{"formula": "Cu3Al5", "sg": "Pmm2", "xc": "PW91", "density of states N(E) averaged over approximately EF ± 0.4 eV [states/eV per atom]": 0.330}
{"formula": "Si2SnGe", "sg": "#115", "xc": "r2SCAN", "calculated band-gap energy [eV]": 0.41}
{"formula": "TaNbGa6", "sg": "#12", "case": "(010) slab, 5.7 Å slab", "xc": "PBE", "density of states N(E) averaged over approximately EF ± 0.2 eV [states/eV per atom]": 0.487}
{"formula": "MnBi2Te4", "case": "freestanding sheet", "xc": "PBE", "largest local magnetic moment (spin contribution) [μB]": 4.106}
{"formula": "LaCu3Ni2", "sg": "#65", "xc": "PBE", "density of states N(E) averaged over approximately EF ± 0.4 eV [states/eV per atom]": 0.476}
{"formula": "CuAlTe2", "sg": "#160", "case": "neutral Cu self-interstitial (Cu_i), 28-site supercell", "xc": "PBEsol", "density of states N(E) averaged over approximately EF ± 0.4 eV [states/eV per atom]": 0.159}
{"formula": "W2S3Te", "sg": "#156", "case": "neutral antisite S on the W sublattice (S_W) (next to 3 S and 3 Te), 24-site supercell", "xc": "PBE+D3(BJ)", "average outward breathing displacement of the defect's nearest neighbours [angstrom]": 0.074, "maximum displacement of a host atom from its unrelaxed position [angstrom]": 0.117}
{"formula": "KMgSb", "sg": "#186", "case": "(10-10) slab, 8.3 Å slab", "xc": "PBE0@PBE", "calculated band-gap energy [eV]": 1.96}
{"formula": "PbFCl-type BiOBr", "case": "neutral Br vacancy defect (Vac_Br), 24-atom simulation cell, with respect to the elemental phases", "xc": "rev-vdW-DF2", "defect formation energy [eV]": 3.18}
{"formula": "3R-MoS2", "sg": "#160", "case": "freestanding sheet, thickness of 2 layers", "xc": "LDA", "remark": "doubtful", "IP [eV]": 5.54, "measured": "MoS2 (2H monolayer, P63/mmc): ionisation energy = 6.02 eV (monolayer, UPS)"}
{"formula": "MgSnS2", "sg": "#123", "case": "(110) slab, 11.2 Å slab", "xc": "PBEsol", "remark": "doubtful: it includes the strain energy of another functional's geometry", "surface energy σ [J/m^2]": 0.23}
{"formula": "GeCrTe3", "sg": "#148", "case": "freestanding sheet, 1 ML", "xc": "PBE+D3(BJ)", "E_vac − E_CBM [eV]": 4.59}
{"formula": "Ba3TiMoO8", "sg": "#160", "xc": "PBE", "average volume per atom [A^3/atom]": 17.7}
{"formula": "GaSb", "sg": "P3m1", "case": "Cd substituting for Ga, 1 in 18", "xc": "PBE", "ΔE_sub [eV]": 0.51}
{"formula": "NbWO4", "sg": "P-421m", "case": "(100) surface, 4.9 Å film", "xc": "PBEsol", "density of states N(E) averaged over approximately EF ± 0.2 eV [states/eV per atom]": 0.454}
{"formula": "Pd2GeSi", "sg": "#51", "case": "(100) slab, 7.3 Å slab", "xc": "PBE", "WF [eV]": 4.75}